Calculated properties

When Ca2LaNbO6 [R3] (-2% biaxial strain in the (0001) plane) is calculated with DFT-HSE06, the calculated minimum vertical band gap is 5.414 eV.
When CdMg2Te6Zn3 [P3m1] (+2.4% biaxial strain in the (0001) plane) is calculated with DFT-r2SCAN, the calculated minimum vertical band gap is 1.542 eV.
When AlAsInP [P3m1] (+1.5% shear strain between [1-100] and [0001]) is calculated with DFT-HSE06, the calculated minimum vertical band gap is 1.706 eV.
We ran PBE0 on wurtzite cadmium oxide [P63mc] and found that its calculated minimum vertical band gap is 1.764 eV. Experiment gives CdO (Fm-3m) a smallest direct gap of 2.29 eV (polycrystal, optical, degenerate n-type, annealed at 1000 C, Burstein-shifted, photocurrent spectroscopy).
We ran HISS on BeSe5Zn4 [I-4] and found that its calculated minimum vertical band gap is 3.330 eV.
We ran GW (G0W0@HSE06) on lanthanum yttrium oxide [P21/m] and found that its calculated minimum vertical band gap is 4.292 eV.
We ran DFT-PBEsol on O6SeSnSr [P312] and found that its calculated minimum vertical band gap is 2.489 eV.
When Cu2S3SeSiSr [P1] (+0.8% biaxial strain in the (001) plane) is calculated with M08-HX, the calculated minimum vertical band gap is 5.106 eV.
We ran DFT-PBEsol on CuLuSe2 [C2/m] and found that its calculated minimum vertical band gap is 1.056 eV.
We ran DFT-HSE06 on HgMg4S2Te3 [R3m] and found that its calculated minimum vertical band gap is 1.167 eV.
We ran DFT (LDA) on SrTe2 [I4/mcm] (remark: doubtful: the gap is so narrow that the bands may be crossed or inverted) and found that its calculated minimum vertical band gap is 1.300 eV.
When MgCd3Hg2Te6 [P3m1] is calculated with TPSSh, the calculated minimum vertical band gap is 0.813 eV.
We ran DFT-r2SCAN on In6PSb5 [C222] (at 1 GPa) and found that its calculated minimum vertical band gap is 0.190 eV.
When IrN2 [P21/c] is calculated with DFT-HSE06, the calculated minimum vertical band gap is 1.844 eV.
We ran LC-ωPBE on La2S2Te [Immm] and found that its calculated minimum vertical band gap is 7.730 eV.
When Mg2STe6Zn5 [R3m] is calculated with DFT-PBEsol, the calculated minimum vertical band gap is 0.717 eV.
We ran r2SCAN+D3(BJ) on Al2GaIn2N5 [I-4m2] and found that its calculated minimum vertical band gap is 1.451 eV.
We ran MS2 on double perovskite strontium aluminum tantalate and found that its calculated minimum vertical band gap is 3.834 eV.
We ran MS2 on LiTe2V [P63/mmc] (+2% biaxial strain in the (0001) plane) and found that its calculated minimum vertical band gap is 0.411 eV.
We ran r2SCANh on CuNa2O2Rb [I4mm] (on the lattice of KNa2CuO2) and found that its calculated minimum vertical band gap is 3.413 eV.
When AuNa3Se2 [R-3c] is calculated with ωB97X, the calculated minimum vertical band gap is 7.905 eV.
We ran DFT-PBEsol on LuRbO2 [R-3m] and found that its calculated minimum vertical band gap is 0.576 eV.
When cesium hexachloropalladate(IV) [Fm-3m] is calculated with AM05, the calculated minimum vertical band gap is 1.259 eV.
When hafnium diselenide [R-3m] (at 1 GPa) is calculated with sX-LDA, the calculated minimum vertical band gap is 1.716 eV. Experiment gives HfSe2 (1T, P-3m1) at ambient pressure a smallest direct gap of 2.02 eV (reflectivity).
When monoclinic gallium(III) sulfide (-1.5% uniaxial strain along [010]) is calculated with r2SCAN+rVV10, the calculated minimum vertical band gap is 2.276 eV. Experiment gives unstrained Ga2S3 (Cc) a band gap of 2.8 eV.
When CdMgSTe [Pmm2] (-1.5% biaxial strain in the (001) plane) is calculated with DFT-HSE06, the calculated minimum vertical band gap is 1.881 eV.
When Mo2S2Se4W [Cm] is calculated with r2SCAN+D3(BJ), the calculated minimum vertical band gap is 1.411 eV.
When AlAs3Ga3P [Amm2] is calculated with SCAN+rVV10, the calculated minimum vertical band gap is 1.189 eV.
We ran WC on CdSe2Zn [P63mc] (on the lattice of HgZnSe2) and found that its calculated minimum vertical band gap is 0.483 eV. Experimentally, unstrained CdSe2Zn (alloy, F-43m) has a band gap of 2.1 eV (experimental value quoted from Adachi's 2009 compilation).
When MgPb3S2Se2 [R3m] is calculated with HSEsol, the calculated minimum vertical band gap is 0.832 eV and the orientationally averaged effective hole mass (harmonic average) is 0.172 m₀.
We ran DFT-HSE06 on AgCuZnSiSe4 [I-4] and found that its calculated minimum vertical band gap is 1.441 eV.
We ran DFT-HSE06 on Br4GeK2 [C2/m] (+1% biaxial strain in the (001) plane, other dimensions held) and found that its calculated minimum vertical band gap is 3.354 eV.